First-principles data

When the (001) surface of ZrSi2 (Cmcm) (3.7 Å film) is calculated with PBEsol, the surface energy σ is 1.80 J/m².
When the (001) face of iridium (thickness t = 11.5 Å) is calculated with r2SCAN, the vacuum work function is 5.64 eV. As measured, it has a work function of 5.86 eV ((001) face, photoemission in a two-photon photoemission setup).
We ran PBE on the (001) surface of beta-FeB (Pnma) (8.0 Å film) and found that its D(E) averaged from about 0.2 eV below to about 0.2 eV above EF is 0.641 states/eV per atom, its spin polarization near the Fermi level is -32.85 % and its highest spin moment of any atom is 2.020 μB.
We ran LDA on the (0001) face of CrSn2 (P6422, #181) (thickness t = 12.4 Å) and found that its vacuum work function is 4.38 eV.